Simulation summary

Compound & Space group & System & Method & Remark & Result & experiment \\
\hline
cubic ZrRu$_{3}$B & Pm$\bar{3}$m & - & PBEsol+DMFT & - & largest local d moment surviving at long times in the paramagnet 0.098 μB; largest instantaneous d-electron local moment 1.489 μB; quasiparticle mass enhancement 1/Z 1.180 & - \\
cubic CuZn$_{6}$ & Fm$\bar{3}$m & - & hybrid DFT (HSE06) & - & calculated bandgap energy 0.00 eV & - \\
1T-PdSe$_{2}$ & - & +2% [0001] uniaxial strain, lateral dimensions fixed & DFT (LDA) & without LO-TO splitting & ω$_{max}$(Γ) 229 1/cm & unstrained PdSe2 (orthorhombic puckered pentagonal layered, Pbca): highest zone-centre phonon = 271.5 cm⁻¹ (300 K, Raman) \\
hexagonal Rb$_{3}$AsO$_{4}$ & P6$_{3}$ & - & DFT (PBEsol) & - & mean atomic volume 26.1 Å3/atom & - \\